DFT results

| Formula | Space group | Method | Mean atomic volume [A^3/atom] | experimental value |
|---|---|---|---|---|
| Ta | Fm-3m | revPBE | 19 | Ta (P-421m): volume 18.44 Å³/atom (295 K, diffraction) |